ilmenite-type NiTiO3
functional: hybrid DFT (HSE06)
remark: not the ground state; without LO-TO splitting
highest-frequency Γ mode without LO–TO splitting: 724 cm⁻¹
experimental value: highest zone-centre phonon 705 cm⁻¹ (powder, Raman spectroscopy)

Ca2BiSbO6 (C2/m)
functional: HLE17
average electron effective mass: 0.55 m_e

B27 TiSi, +1% (001) biaxial strain
functional: DFT (PBEsol)
average DOS within approximately ±0.2 eV of the Fermi level: 0.300 states/eV per atom
E(ε) − E(0): 2.947 meV atom⁻¹
mean biaxial stress (tension positive): 3.221 GPa

Ti4TaAg3Al2 (P4mm)
functional: DFT (r2SCAN)
average DOS within approximately ±0.2 eV of the Fermi level: 0.980 states/eV per atom

CrGeSTe (R-3m)
functional: hybrid DFT (HSE06)
remark: doubtful: it relaxed to a cell whose proportions differ from the given one's by over 8%
highest spin moment of any atom: 3.841 Bohr magnetons

B3N2P (I-4m2)
functional: DFT (LDA)
minimum optical phonon frequency ω_min at the Γ point (imaginary modes negative): 361.1 cm⁻¹

Mn3Ru (Pm-3m)
functional: DFT (PBEsol)
remark: doubtful
E_f: 0.06 eV atom⁻¹

Ti4V4C3N (I4mm)
functional: BEEF-vdW
average DOS within approximately ±0.4 eV of the Fermi level: 0.718 states/eV per atom

Al4P2AsSb (P3m1)
functional: DFT (r2SCAN)
average electron effective mass: 0.38 m_e

Zn2InAl2 (I4/mmm)
functional: DFT (PBEsol)
remark: without LO-TO splitting
highest-frequency Γ mode without LO–TO splitting: 302 cm⁻¹

InGaSe3 (P63/mmc)
functional: DFT (PBEsol)
E_f: -0.37 eV atom⁻¹

ordered In0.2Al0.8N (R3m)
functional: DFT (PBEsol)
remark: without LO-TO splitting
highest-frequency Γ mode without LO–TO splitting: 839 cm⁻¹

Cd5STe4 (R3m), +0.8% uniaxial strain along [1-100]
functional: DFT (PBEsol)
theoretical min. direct gap: 0.246 eV

GaAl2P3 (I-4m2), -1% (001) biaxial strain
functional: MS-B86bl
V/N: 20.6 A^3/atom

Hg6S2Te3Se (Cm), lattice fixed to that of Cd6S2Te3Se
functional: DFT (r2SCAN)
remark: without LO-TO splitting
highest-frequency Γ mode without LO–TO splitting: 246 cm⁻¹

Ti3Au2Ga (P4/mmm), lattice fixed to that of Ti3Pt2Ga
functional: hybrid DFT (HSE06)
theoretical electronic band gap: 0.00 eV